Within r2SCAN, the (100) surface of Tc₂MoSi (space group P4₂/mmc) is found to have a surface energy of 2.25 J/m2. GaHg₂AgS₄ (space group Pmn2₁) (bands: hse06, direction: fastest, kelvin: 300, field: 100, length: 50) was studied in ensemble Monte Carlo (on r2SCAN's valleys corrected by HSE06), where its mean velocity of electrons over their first 50 nm at 100 kV/cm equals 3.31 10⁷ cm/s and its electron mobility along the field by Monte Carlo equals 730 cm²/(V s). Within strained cells' stresses (r2SCAN+U+rVV10), ScCuRb₂Cl₆ (space group Fm-3m) (temperature: 300, bands: hse06, carriers: electrons, doping: 19) is found to have a longitudinal modulus, as AMSET was given it of 57 GPa. Experiment gives Hf3N4 (I-43d) a band gap of 1.8 eV (cubic Th3P4 type, nearly direct; spectroscopy combined with theory, soft X-ray spectroscopy), a band gap of 1.8 eV (at an unstated temperature, by x-ray absorption and emission) and a density of 13.06 g/cm³ (cubic (c-Hf3N4)). cubic hafnium(IV) nitride (space group I-43d) was studied in HSE06, where its calculated least direct gap equals 1.95 eV, its calculated band gap with spin-orbit coupling equals 1.83 eV, its density equals 13.08 g/cm³ and its energy above competing phases equals 84 meV/atom. In the lab, WO3 (monoclinic, P21/c) shows a formation enthalpy of -842.7 kJ/mol (298 K). Within r2SCANh, WO3 (space group P21/c) is found to have a formation energy of -2.27 eV/atom. Within r2SCAN+rVV10, the (210) surface of Ba2HfTaO6 (space group Fm-3m) is found to have a work function of 1.98 eV. AlDyB₄ (space group Cmmm) was studied in r2SCAN, where its shear modulus equals 163 GPa and its Young's modulus equals 379 GPa. The (111) surface of Pd₆HfY (space group Fm-3m) was studied in r2SCAN, where its surface energy equals 1.73 J/m2. Within time-dependent r2SCAN, OsMoB₄ (space group Pmma) is found to have a main peak of electron energy loss by TDDFT of 26.7 eV. Within r2SCAN, at 300 K with vibrations, SrCu4Sn2 (space group I4/mcm) is found to have a volume at 300 K with vibrations by r2SCAN of 18.81 Å³ per atom. SnMgTl₂Te₄ (space group I-42m) was studied in r2SCAN+rVV10, where its bulk modulus equals 26 GPa. Within r2SCAN+U, harmonic, VBO4 (space group P2/c) is found to have a mean phonon frequency by r2SCAN+U of 532 cm⁻¹, a zero-point energy by r2SCAN+U of 99.0 meV per atom, a top of the phonon spectrum by r2SCAN+U of 1154 cm⁻¹, a root-mean-square displacement of V along one axis at 0 K by r2SCAN+U of 0.0386 Å, a mean force constant of V by r2SCAN+U of 821 N/m and a root-mean-square displacement of V along one axis at 298 K by r2SCAN+U of 0.081 Å. Within r2SCAN with the gap of HSE06, with independent particles, Mg3PN (space group Pm-3m) is found to have a film's extinction coefficient k at 633 nm of 0.00 and a film's refractive index n at 633 nm of 2.99. Within r2SCAN, LiCsSi₂Te₃ (space group R3c) is found to have a formation energy of -0.38 eV/atom. When LiCrGe2O6 (P21/c) is measured, the volume is 10.79 Å³/atom (295 K, diffraction). LiCrGe2O6 (space group R-3) was studied in r2SCAN+U, where its volume equals 10.8 Å³/atom. Within G0W0 from r2SCAN, K4TeO5 (space group I4) is found to have a lifetime of electrons 15 eV above the conduction bottom by G0W0 of 2.63 fs. The (130) surface of V₂TiC₃ (space group Immm) was studied in r2SCAN, where its surface energy equals 1.47 J/m2. Within r2SCAN, Mg4RhPd (space group P4/mmm) is found to have a resistivity at 300 K of a square wire 8 nm wide in r2SCAN, with any correction for spin-orbit coupling of 21.3 μΩ cm, a Drude lifetime of the electrons at 300 K of 21.5 fs, a phonon-limited resistivity at 77 K by Ziman's formula in r2SCAN, with any correction for spin-orbit coupling of 1.17 μΩ cm, a plasma energy in r2SCAN of 5.70 eV, a rise of the phonon-limited resistivity with temperature at 300 K in r2SCAN, with any correction for spin-orbit coupling of 0.365 % per K and a ratio of the highest to the lowest resistivity by direction in r2SCAN, with any correction for spin-orbit coupling of 1.29. Within Boltzmann equation in r2SCAN, CdCa₃O₄ (space group I4/mmm) (temperature: 300) is found to have a mean lattice thermal conductivity in r2SCAN at 300 K of 12.7 W/(m K), a lattice thermal conductivity in its worst direction at 300 K by the Boltzmann equation in r2SCAN of 12.48 W/(m K), a ratio of the best direction's lattice thermal conductivity to the worst's at 300 K by the Boltzmann equation in r2SCAN of 1.03, a mean width of the phonons, as a share of their frequency, at 300 K by the Boltzmann equation in r2SCAN of 2.30 % and a share of the lattice thermal conductivity that is tunnelling between modes at 300 K by the Boltzmann equation in r2SCAN of 3.00 %. pseudowollastonite-type SrGeO3 (space group C2/c) was studied in r2SCAN, where its shear modulus equals 38 GPa and its Young's modulus equals 97 GPa. VMg₂LaN₄ (space group P3₁21) (temperature: 300) was studied in Boltzmann equation in PET-MAD, on a structure that the potential relaxed and DFT didn't, where its share of the lattice thermal conductivity that is tunnelling between modes at 300 K by the Boltzmann equation in a learned potential equals 21.61 %, its share of the heat-carrying phonons' scattering that is by four-phonon collisions at 300 K by the Boltzmann equation in a learned potential equals 7.6 %, its free path beyond which half of the heat is carried at 300 K by the Boltzmann equation in a learned potential equals 16.5 nm, its lattice thermal conductivity along a at 300 K by the Boltzmann equation in a learned potential equals 2.26 W/(m K), its lattice thermal conductivity along b at 300 K by the Boltzmann equation in a learned potential equals 2.26 W/(m K) and its lattice thermal conductivity along c at 300 K by the Boltzmann equation in a learned potential equals 2.47 W/(m K). Within HSE06, ZrSe₂S (space group P2₁/m) (carriers: both) is found to have a complexity factor of the holes in HSE06 of 3.6, an assured complexity factor of the holes in HSE06 of 3.6, a least vertical distance from the holes' band to the next, near its edge, in HSE06 of 0.02 eV, a contrast between the electrons' and the holes' directions in HSE06 of 77.4 and a mean mass of the heavier carrier in HSE06 of 1.66 mₑ. Al₆RbCsGe₂Sb₄ (space group Pm) was studied in HSE06, where its calculated band gap equals 0.39 eV. Within r2SCAN, La₈Ge₁₀Si₈O₁₃ (space group P-3m1) is found to have a magnetic moment of 0.00 μB/atom.